Compound	Space group	System	Functional	Result	measured
Zr₃InN₂	P6₃/mmc, no. 194	-	HSE	calculated band gap Eg 0.0 eV	-
calcium indate	P4₁22, no. 91	-	r²SCAN	calculated band gap Eg 2.2 eV	CaIn2O4 (Pnma): band gap 3.2 eV (powder, approximate, RuO2-loaded photocatalyst)
Be₂Zr₄Ge₆TeS	P4mm, no. 99	-	r²SCAN	cell volume per atom 18 A^3/atom	-
Nb₄C₃	C2/c, no. 15	(0 0 1) surface	r2SCAN+rVV10	surface energy σ 2.4 J/m^2	-
Al₁₆Fe₇Ti₆	Fm-3m, no. 225	(3 3 1) surface	r²SCAN	surface energy σ 2.0 J/m^2	-
Hf₇N₇Te₃	P-6m2, no. 187	-	GGA-PBEsol	bulk modulus 156 GPa	-
Ta5Cr2C5	I4/mmm	-	r²SCAN	cell volume per atom 12 A^3/atom	-
chromium niobate	P-42₁m, no. 113	-	r²SCAN	maximum on-site magnetic moment 2.40 μ_B; spontaneous magnetization 0.00 T; lowest energy among non-FM spin configurations, referenced to FM -2 meV per magnetic atom	-
Zn₁₂Mg₄AcNaN₁₂	P1, no. 1	-	r2SCANh	net magnetic moment μ 0.0 μB/atom	-
gallium(II) sulfide	C2/m, no. 12	-	r²SCAN	cell volume per atom 23 A^3/atom	GaS (P63/mmc): volume 21.57 Å³/atom (diffraction)
YCaO₂	P4/mmm, no. 123	-	r²SCAN	ρ_calc 4.86 g/cm3; energy relative to competing phases 114 meV atom⁻¹; cohesive energy (E_coh) 6.08 eV per atom; DOS at EF 0.19 per eV per atom	-
TiHf₁₅Mg₁₆N₃₂	P-4m2, no. 115	-	r2SCANh	calculated band gap in the presence of spin-orbit coupling 1.62 eV; ρ_calc 8.38 g/cm3; energy relative to competing phases 6 meV atom⁻¹	-
MgZnAlO₅B	P2/m, no. 10	(0 1 0) surface	r²SCAN	IP 6.1 eV	-
NaCa2MgCo3Si3	P4/nmm	-	r2SCAN+rVV10	Wulff-shape surface energy Σγ_hkl A_hkl/ΣA_hkl 0.65 J/m^2; largest {hkl} Wulff area fraction 70 %; flatness of the equilibrium crystal habit 4.56; elongation of the Wulff polyhedron 1; sphericity of the equilibrium crystal shape 0.64; E_form (5 nm NP) -0.262 eV per atom	-
NiAg₂Ba₂O₂Se₂	I4/mmm, no. 139	-	r²SCAN	calculated band gap Eg 0.5 eV	-
Zn₂AsO₅H	P-1, no. 2	-	r²SCAN	shear modulus 32 GPa; modulus of elasticity 82 GPa	-